Formula  Symmetry  Case  experiment  Functional  Remark  Result
α-hafnium  -  -  -  PBEsol  -  density of states within about 0.2 eV of the Fermi energy 0.794 states/eV per atom; Fermi velocity averaged over the Fermi surface 3.542 10⁵ m/s; directionally averaged bare plasma frequency 4.255 eV; ħω_p,ab 4.172 eV; Drude plasma frequency for light polarized along c 4.418 eV; orientation-averaged ρλ product 13.59 10⁻¹⁶ Ω m²
Sr2ZrTiO6  #123  -  -  PBEsol  without LO-TO splitting  ω_max(Γ) 774 cm-1
ordered In1.5Ga0.5O3  #146  -  -  HSE06@PBE  -  calculated bandgap energy 2.9 eV
GeBiSbS4  -  sheet  -  PBE  doubtful  electron affinity (EA) 5.8 eV
Mg2ZnO3  #164  ε_[1-100] = +1.6%, uniaxial  -  PBE  -  electron band mass 0.29 mₑ
WSSe  #164  +2.4% [1-100] uniaxial strain, lateral dimensions fixed  -  PBE+D3(BJ)  -  energy difference ΔE with respect to the unstrained lattice 6.874 meV/atom; uniaxial tensile stress (negative in compression) 5.027 GPa
PdCoNi6  #166  at a pressure of 10 GPa  -  PBEsol  -  relative volume variation -4.109 %
Al4TeSe2S  -  sheet  -  PBEsol  -  calculated min. direct gap 1.421 eV
tantalum (Ta)  #139  -  Ta (P-421m): volume 18.44 Å³/atom (295 K, diffraction)  PBE  -  cell volume per atom 19 Å^3/atom
CsPdNiF5  #74  -  -  PBE+U  -  net magnetization 0.0 Bohr magnetons per atom
Ta2WMo2  #12  biaxially strained by +1.5% in the (001) plane  -  PBEsol  -  a-axis lattice constant 13.28 angstrom; lattice constant b 4.564 angstrom; cell parameter along the c axis 2.741 angstrom; density ρ 14.90 g/cm^3; ⟨dNN⟩ 2.741 angstrom; shortest bond length from Mo to its first coordination sphere 2.741 angstrom
WRu3  #221  -  -  r2SCAN  -  density of states within about 0.2 eV of the Fermi energy 0.861 states/eV per atom; Fermi velocity averaged over the Fermi surface 5.079 10⁵ m/s; Hill shear modulus 175.4 GPa; polycrystalline Young's modulus (Hill) 446.3 GPa; single-crystal elastic constant C11 476.0 GPa; single-crystal elastic constant C12 251.7 GPa
GeSc2SeTe3  Imm2  +4.5% biaxial strain in the (100) plane  -  MACE-MPA-0 (machine-learned potential)  -  cell volume per atom 31 Å^3/atom
LiLaV2O7  I-4m2  +1% uniaxial strain along [110]  -  PBEsol  -  cell volume per atom 12 Å^3/atom
SrHfFe2Ga10  Pmmm  -  -  PBE  -  cell volume per atom 18 Å^3/atom
2H-silver  -  hexagonal close-packed starting structure  Ag (Fm-3m): longitudinal speed of sound 3650 m/s (298 K), transverse speed of sound 1590 m/s (from measured elastic properties); Ag (phase not stated): Debye temperature 215 K (35 to 873 K, calorimetric, mean value fitted over temperature range)  PBEsol  -  isotropic aggregate VP 3.936 km s⁻¹; aggregate shear-wave velocity VS 1.827 km s⁻¹; Debye temperature from elastic wave velocities 239.9 K
wurtzite aluminum nitride  -  biaxially strained by -1.5% in the (0001) plane  -  MACE-MPA-0 (machine-learned potential)  -  energy difference ΔE with respect to the unstrained lattice 6.749 meV/atom; mean in-plane normal stress in the tension-positive convention -6.980 GPa
Cs4NBr  P-43m  -  -  PET-OMat-S (machine-learned potential)  without LO-TO splitting  ω_max(Γ) 193 cm-1
Co3Cu4Pt  #156  -  -  PBE  -  density of states within about 0.2 eV of the Fermi energy 0.600 states/eV per atom; spin polarization near EF -45.16 %; largest single-site spin moment (m_max) 1.685 Bohr magnetons
CoAg2Cu  #10  biaxially strained by -1.6% in the (010) plane  -  optB88-vdW  -  net magnetization 0.3 Bohr magnetons per atom
NiVSe4  #65  at a pressure of 5 GPa  -  PET-OMat-S (machine-learned potential)  -  cell volume per atom 19 Å^3/atom
Co2Cu  #164  -  -  MEAM (force field)  -  cell volume per atom 11 Å^3/atom
Cs2SnBr3I3  #42  biaxially strained by +2.4% in the (100) plane  -  PBE  -  longest Br–neighbour distance in the first coordination sphere 2.684 angstrom; strain perpendicular to the (100) plane -2.661 %
NbN  Fm-3m  -  bulk modulus 292 GPa (single crystal, from measured single-crystal elastic constants)  r2SCAN  -  bulk modulus K 321 GPa